Simulation summary

Measurements on BaMg2Sb2 (P-3m1) find a density of 4.47 g/cm³ (Al2CaSi2 type, X-ray density) and a = 4.77, c = 8.1 Å (Al2CaSi2 type, X-ray diffraction). BaMg<sub>2</sub>Sb<sub>2</sub> (P-3m1) was studied in PBE, where its density equals 4.327 g/cc, its average nearest-neighbor distance equals 3.044 angstrom, its lattice parameter a equals 4.817 angstrom, its c-axis length equals 8.201 angstrom and its average of the 4 shortest interatomic distances from the Sb site equals 2.920 angstrom. ZrTiO<sub>4</sub> (Cmmm) was studied in LDA, where its volume per atom equals 11.2 Å³ per atom. Within PW91, PbTiO2S (P4mm) (at 5 GPa) is found to have a directional harmonic mean hole mass ⟨1/m<sub>h</sub>*⟩⁻¹ of 0.418 m0. Within PET-OMat-S (machine-learned potential), Zr<sub>3</sub>TiO<sub>8</sub> (I-42m) (+2% biaxial strain in the (001) plane) is found to have a volume per atom of 11.6 Å³ per atom. Experiment gives SbO2 (Pna21) a volume of 12.83 Å³/atom (diffraction). SbO2 (P42/mnm) was studied in PBEsol, where its volume per atom equals 13.5 Å³ per atom. InAl<sub>2</sub>Sb<sub>2</sub>As (Imm2) was studied in PBEsol, where its calculated lowest direct bandgap equals 0.701 eV. TaMoSe4 (P-3m1) (-0.75% biaxial strain in the (0001) plane) was studied in PBE+D3(BJ), where its calculated energy band gap equals 0.00 eV. In<sub>2</sub>GaAlSe<sub>6</sub> (P-6m2) was studied in SevenNet-0 (machine-learned potential), where its elastic tensor component C<sub>44</sub> equals 17.94 GPa and its ν (Hill average) equals 0.446.